First-principles data

MgZnSSe (R3m)
functional: HSE06
calculated minimum direct band gap: 3.047 eV

Ni<sub>2</sub>AuIn (P4/mmm)
functional: HSE06
DOS near E<sub>F</sub> (about ±0.2 eV): 0.199 states/eV per atom
Voigt–Reuss–Hill shear modulus: 66.34 GPa
E<sub>VRH</sub>: 174.4 GPa
single-crystal elastic constant C11: 234.8 GPa
single-crystal elastic constant C12: 110.0 GPa
single-crystal elastic constant C13: 131.5 GPa

LaMg<sub>2</sub>As<sub>2</sub> (C2/m)
functional: r2SCAN
atomic volume: 24.0 Å3/atom

Y6Al2CrN3 (C2/m)
functional: PBEsol
remark: not the ground state
heat of formation: -0.83 eV per atom

Ti<sub>2</sub>AlN (P6<sub>3</sub>/mmc), -0.5% (0001) biaxial strain
functional: r2SCAN
atomic volume: 13.0 Å3/atom

rock-salt TiN (Fm-3m), +1.5% biaxial strain in the (001) plane
functional: r2SCAN
atomic volume: 9.7 Å3/atom
experiment: unstrained TiN (Fm-3m): volume = 9.49 Å³/atom (diffraction)

La2PtAl (Amm2)
functional: r2SCAN
atomic volume: 27.1 Å3/atom

LiNaMoO<sub>4</sub> (I-4)
functional: SevenNet-0 (machine-learned potential)
K<sub>0</sub>: 27 GPa

BaSiCl4F2 (I4/mmm)
functional: AM05
remark: doubtful: the cell and its end members may not have kept one structure
BaSiF<sub>6</sub>–BaSiCl<sub>6</sub> mixing energy (Fm-3m endmembers as reference): -8.792 meV/atom

Bi<sub>2</sub>Sb<sub>4</sub>O<sub>8</sub>Se (P-1)
functional: HSE06
heat of formation: -1.09 eV per atom

PdGeS<sub>2</sub>Se (C2/m)
functional: r2SCAN+rVV10
density: 4.772 g/cm³
avg. NN distance r<sub>NN</sub>: 2.284 Å
unit cell dimension a: 14.32 Å
cell parameter along the b axis: 3.502 Å
c: 9.366 Å
∠(a, c) of the conventional cell: 107.4 °

Co<sub>2</sub>AgAl (P3m1), +1% strain applied along the [1-100] axis
functional: PBEsol
remark: without LO-TO splitting
highest Γ-point phonon frequency: 326 cm-1

MgHfAg<sub>2</sub> (Fm-3m)
functional: r2SCAN
atomic volume: 18.5 Å3/atom

Sc<sub>3</sub>ZnAl<sub>2</sub> (P4/mmm), +1.5% (110) biaxial strain
functional: HSE06
calculated VBM–CBM gap: 0.00 eV

Mg<sub>3</sub>HgSe<sub>4</sub> (P-43m), +1.6% (111) biaxial strain
functional: r2SCAN0
calculated minimum direct band gap: 3.004 eV

Li<sub>2</sub>Cu (I4/mmm), same cell size and shape as Ag<sub>2</sub>Cu
functional: HSE12s
calculated VBM–CBM gap: 0.00 eV